First-principles data

ordered Hf0.5Zr0.5I0.5Br1.5Cl in P1 | HSE03 (remark: doubtful: the cells may differ in a second way, such as a distortion that only some of them made, so their differences needn't come from the stated change) | calculated E_gap: 0.63 eV
Sn3Ti2Se10 in C2/m | LDA | calculated E_gap: 0.00 eV
Cu2PtFe in I-4m2 | PBEsol+DMFT | calculated E_gap: 0.00 eV
MgScAu2Si2 in P-6m2, (11-20) surface, 8.4 Å film | HSE06 | calculated E_gap: 0.00 eV
(11-20)-oriented Ni2Y2Te surface in P-6m2, 4.0 Å thick film | HSE06 | calculated E_gap: 0.00 eV
(010)-oriented In5NP3As surface in Cm, 8.1 Å thick film | HISS | calculated E_gap: 2.00 eV
ordered Cd0.25Zn0.75S0.25Te0.75 in Pmm2 | r2SCAN | calculated E_gap: 1.43 eV
IrSiTe in P21/c, (001) surface, 14.5 Å film | HSE12s | calculated E_gap: 0.00 eV
Pt5Ge in C2/m, (110) surface, 4.5 Å film | HSE06 | calculated E_gap: 0.00 eV
ordered HfS0.5Se1.5 in P2/m, two-dimensional structure, N = 2 layers | rVV10 | calculated E_gap: 0.60 eV; vs experimental value: bulk HfS0.5Se1.5 (alloy, P-3m1): band gap = 1.35 eV (300 K, optical absorption edge)
(001)-oriented AlTi2O5 surface in Cmcm, 19.3 Å thick film | HSE06 | calculated E_gap: 0.00 eV
GdSI in Pmmn | HSEsol | calculated E_gap: 3.10 eV
(0001)-oriented cadmium oxide surface in P63/mmc, 11.8 Å thick film | LDA (remark: doubtful: the gap is so narrow that the bands may be crossed or inverted) | calculated E_gap: 0.12 eV; vs experimental value: bulk CdO (phase not stated): band gap = 0.84 eV (100 K, indirect, thermoreflectance)
HfZrPtSe6 in Cm, sheet, 2 layers | LDA | calculated E_gap: 0.53 eV
Ga6Te4SeS in Cm, two-dimensional structure, N = 2 layers | LDA | calculated E_gap: 1.26 eV
Ni3PtFe3Co in Cm | HSE06 | calculated E_gap: 0.00 eV
Ru2MnNb in C2/m | LDA | calculated E_gap: 0.00 eV
(100)-oriented PdBaGeSi2 surface in I4mm, 8.8 Å thick film | HSE06 | calculated E_gap: 0.00 eV
Al3Zn2 in P-3m1 | HSE06 | calculated E_gap: 0.00 eV
(110)-oriented AgAuScY surface in P4mm, 7.3 Å thick film | TM | calculated E_gap: 0.00 eV
(110)-oriented Mg2Si3O8 surface in C2/m, 9.4 Å thick film | HSE06 | calculated E_gap: 6.07 eV
(100)-oriented TiZrAs surface in I4/mmm, 3.7 Å thick film | PBEsol | calculated E_gap: 0.00 eV
Bi2NiF8 in C2/m, two-dimensional structure, 1 monolayer | HSE06 (remark: not the ground state) | calculated E_gap: 5.29 eV
(100)-oriented Cu5Pt4 surface in I4/mmm, 3.9 Å thick film | HSE06 | calculated E_gap: 0.00 eV
(001)-oriented CuAgF3 surface in Pnma, 8.3 Å thick film | PBEsol | calculated E_gap: 0.00 eV
ytterbium disilicate, (110)-cut slab, ~11 Å thick, outermost O replaced by Se | rMS-RPBEl (remark: 4f levels left out) | calculated E_gap: 3.95 eV
(10-10)-oriented AlPtTh surface in P-62m, 12.5 Å thick film | TASK | calculated E_gap: 0.00 eV
(001)-oriented trirutile Bi2MgO6 surface, 9.8 Å thick film | PBEsol | calculated E_gap: 0.26 eV; vs experimental value: bulk Bi2MgO6 (trirutile, P42/mnm): band gap = 1.66 eV (powder, UV-Vis diffuse reflectance)
AgAu2Y3CdMg2 in Amm2 | HSE06 | calculated E_gap: 0.00 eV
GaAl2B2N5 in Imm2, (010) surface, 21.4 Å film | sX-LDA | calculated E_gap: 2.82 eV
(110)-oriented ZnPdRhFe surface in F-43m, 4.2 Å thick film | HSE06 | calculated E_gap: 0.00 eV
InAl2P3 in Cc, (010) surface, 5.9 Å film | PBEsol | calculated E_gap: 0.61 eV